Calculated properties

We ran r2SCAN meta-GGA on Pb2Pd in I4/mcm, No. 140 (at a pressure of 0.5 GPa) and found that its calculated E_g is 0.00 eV. When Pb2Pd (C16, I4/mcm) at ambient pressure is measured, the band gap is 0 eV (a metal, no gap).
When RbO in P-62m, No. 189 (same cell size and shape as KO) is calculated with PBEsol+D3, the calculated E_g is 2.15 eV.
When rutile SnO2 in P42/mnm is calculated with DFT (PBEsol), the calculated E_g is 0.92 eV. Experimentally, SnO2 (P42/mnm) has a band gap of 3.5 eV (n-type electrode).
When NbSi2C3 in I-4m2 is calculated with WC, the calculated E_g is 0.00 eV.
We ran PBE0@PBE on t-zirconium dioxide (remark: doubtful: the k-points may have missed a band edge, or a crossing of bands) and found that its calculated E_g is 6.81 eV. In the lab, it shows a band gap of 5.8 eV (tetragonal).
We ran B3LYP on Cu2GaAlO4 in P-3m1 (+2% uniaxial strain along [0001]) and found that its calculated E_g is 3.17 eV. As measured, unstrained CuAl0.5Ga0.5O2 (alloy, R-3m) has a band gap of 2.84 eV (optical absorption).
We ran DFT (PBEsol) on lead metastannate (PbSnO3) in Pm-3m, No. 221 (same cell size and shape as PbTiO3) and found that its calculated E_g is 2.80 eV. When unstrained PbSnO3 (Fd-3m) is measured, the band gap is 2.8 eV (powder, UV-vis diffuse reflectance).
We ran r2SCAN meta-GGA on Al2CuPt in P2/m, No. 10 ((001) in-plane biaxial strain of +3%) and found that its calculated E_g is 0.00 eV.